DFT results

| Formula | Symmetry | Functional | Mean atomic volume [Å3/atom] | experiment |
|---|---|---|---|---|
| TiNbN2 | P4/mmm, No. 123 | LDA | 9.8 | - |
| MgCd3Zn4O8 | P3m1, No. 156 | MACE-MPA-0+D3(BJ) (machine-learned potential) | 13.7 | - |
| SiO2 | P6222, No. 180 | PBEsol | 13.8 | volume = 13.23 Å³/atom (diffraction) |
| SiGe | Pmma, No. 51 | GFN1-xTB (tight binding) | 23.1 | - |
| W4Mo | Fmmm | PBE | 16.1 | - |
| 1T-SnSe2 | P-3m1, No. 164 | r2SCAN+rVV10 | 26.3 | volume = 25.74 Å³/atom (diffraction) |
| TaNb3C4 | Pm-3m | PET-MAD-S 1.6 (machine-learned potential) | 11.3 | - |
| SnGe3O8 | C222 | revTPSS | 11.6 | - |
| Pb2TiSnO6 | R3m, No. 160 | PBE | 13.5 | - |
| anyuiite (AuPb2) | - | PET-OMAD-S (machine-learned potential) | 25.3 | volume = 25.13 Å³/atom (diffraction) |
| Sc2AlN3 | P-3m1 | PBE | 10.5 | - |
| Mg3CdZn4O8 | P3m1, No. 156 | PBEsol | 12.3 | - |